First-principles data

* rhombohedral SrB2PtO6 [R-3], Ge substitutional on B (GeB), 7.14% Ge: r2SCAN meta-GGA unit-cell parameter a 4.887 Å, c 16.94 Å, mean distance between the dopant and its 3 nearest neighbours 1.782 Å, change in average atomic volume 1.343 %
* triclinic ZrSn3Se8 [P-1], I substitutional on Se (ISe) (site 1 of 4), 1 in 16: r2SCAN+rVV10 unit-cell parameter a 3.828 Å, lattice constant b 6.716 Å, c 13.24 Å, mean distance between the dopant and its 3 nearest neighbours 3.044 Å, change in average atomic volume 3.200 %
* monoclinic GeSiC [Cm]: r2SCAN meta-GGA unit-cell parameter a 11.36 Å, lattice constant b 3.365 Å, c 4.927 Å
* TaSiC2 [P-4m2], Zr substituting for Ta, 1 in 8: r2SCAN meta-GGA unit-cell parameter a 3.241 Å, c 9.399 Å, mean distance between the dopant and its 4 nearest neighbours 2.172 Å, change in average atomic volume 1.001 %
* hexagonal La3Sc2Ge3 [P6_3/mcm], Hf substitutional on Sc (HfSc), 1 in 8: r2SCAN meta-GGA unit-cell parameter a 8.726 Å, c 6.305 Å, mean distance between the dopant and its 8 nearest neighbours 3.037 Å, change in average atomic volume -0.662 %
* rhombohedral Al6Ge5 [R-3c], Si substitutional on Ge (SiGe) (6-fold site), 1 in 30: r2SCAN meta-GGA unit-cell parameter a 11.45 Å, c 11.67 Å, mean distance between the dopant and its 6 nearest neighbours 2.574 Å, change in average atomic volume -0.129 %
* rock-salt RbBr [Fm-3m], S substituting for Br, 1 in 16: r2SCAN meta-GGA unit-cell parameter a 6.922 Å, mean distance between the dopant and its 6 nearest neighbours 3.441 Å, change in average atomic volume -0.255 %
* monoclinic FrCuCl3 [C2/c]: r2SCAN meta-GGA unit-cell parameter a 7.422 Å, lattice constant b 12.54 Å, c 6.186 Å
* cubic Cu3AsS4 [P-43m], Se substitutional on As (SeAs), 1 in 4: r2SCAN meta-GGA unit-cell parameter a 5.277 Å, mean distance between the dopant and its 4 nearest neighbours 2.458 Å, change in average atomic volume 0.991 %
* rhombohedral AgInSeTe [R3m]: r2SCAN meta-GGA unit-cell parameter a 4.483 Å, c 21.60 Å, ρ 5.688 g/cm^3, avg. NN distance r_NN 2.717 Å, shortest nearest-neighbor distance 2.694 Å
* orthorhombic ordered In0.5Ga0.5Sb [Pmc2_1], Sn substitutional on In (SnIn), 1 in 8: r2SCAN meta-GGA unit-cell parameter a 4.510 Å, lattice constant b 7.796 Å, c 7.337 Å, mean distance between the dopant and its 4 nearest neighbours 2.850 Å, change in average atomic volume 1.218 %
* trigonal Ag2Cr2TiSe6 [P-31m]: DFT (PBEsol) unit-cell parameter a 6.257 Å, c 6.497 Å, ρ 6.344 g/cm^3, avg. NN distance r_NN 2.573 Å, shortest nearest-neighbor distance 2.531 Å
* Ba2CdB2O6 [C2/m]: HSE06 hybrid DFT unit-cell parameter a 9.696 Å, lattice constant b 5.353 Å, c 6.626 Å, ρ 5.548 g/cm^3, avg. NN distance r_NN 1.709 Å, lattice parameter β (conventional cell) 118.5 deg; vs experimental value: a = 9.63 Å (on the paper's own axes)
* cubic RhSn2 [Fm-3m]: r2SCAN meta-GGA unit-cell parameter a 6.346 Å, ρ 8.847 g/cm^3, avg. NN distance r_NN 2.748 Å, shortest nearest-neighbor distance 2.748 Å; vs experimental value: RhSn2 (CoGe2 type): density = 9.39 g/cm³ (low-temperature form)
* 3R-gallium monoselenide, Rh substitutional on Se (RhSe) (site 2 of 2), 1 in 14: r2SCAN+rVV10 unit-cell parameter a 3.763 Å, c 22.81 Å, mean distance between the dopant and its 3 nearest neighbours 2.368 Å, change in average atomic volume -4.965 %
* tetragonal monostrontium ruthenate [I4/mcm]: r2SCAN meta-GGA unit-cell parameter a 5.515 Å, c 7.976 Å
* rhombohedral AgCu [R-3m], Ni substitutional on Cu (NiCu) (site 2 of 3), 20% Ni: r2SCAN meta-GGA unit-cell parameter a 2.758 Å, mean distance between the dopant and its 12 nearest neighbours 2.612 Å, change in average atomic volume -0.884 %
* CeRhPb [P-62m]: DFT (PBEsol) unit-cell parameter a 7.540 Å, c 4.011 Å, ρ 11.36 g/cm^3, avg. NN distance r_NN 2.884 Å, shortest nearest-neighbor distance 2.793 Å; vs experimental value: a = 7.671, c = 4.027 Å
* monoclinic ordered GeS0.125Se0.25Te0.625 [Pm]: r2SCAN meta-GGA unit-cell parameter a 9.978 Å, lattice constant b 4.066 Å, c 11.20 Å
* monoclinic ordered Mg0.25Zn0.75S0.25Se0.75 [Cm]: HSE06 hybrid DFT unit-cell parameter a 14.85 Å, lattice constant b 4.032 Å, c 6.978 Å, ρ 4.397 g/cm^3, avg. NN distance r_NN 2.423 Å, lattice parameter β (conventional cell) 117.8 deg
* monoclinic CuHgF5 [C2/m], Al substitutional on Hg (AlHg), 1 in 4: r2SCAN meta-GGA unit-cell parameter a 7.400 Å, lattice constant b 7.933 Å, c 3.757 Å, mean distance between the dopant and its 6 nearest neighbours 1.839 Å, change in average atomic volume -5.553 %
* cubic thallous chloroplatinate (Tl2PtCl6) [Fm-3m], Br substitutional on Cl (BrCl), 1 in 24: r2SCAN meta-GGA unit-cell parameter a 9.870 Å, average distance from the dopant site to its nearest neighbor 2.459 Å, change in average atomic volume 0.747 %
* hexagonal zirconium monophosphide [P6_3/mmc], Nb substitutional on Zr (NbZr), 1 in 16: r2SCAN meta-GGA unit-cell parameter a 3.702 Å, c 12.50 Å, mean distance between the dopant and its 6 nearest neighbours 2.610 Å, change in average atomic volume -0.895 %
* monoclinic ordered Cd0.5Hg0.5S0.625Te0.375 [Pm], As substitutional on Te (AsTe) (site 1 of 3), 1 in 6: r2SCAN meta-GGA unit-cell parameter a 7.453 Å, lattice constant b 4.304 Å, c 14.49 Å, mean distance between the dopant and its 4 nearest neighbours 2.581 Å, change in average atomic volume -1.804 %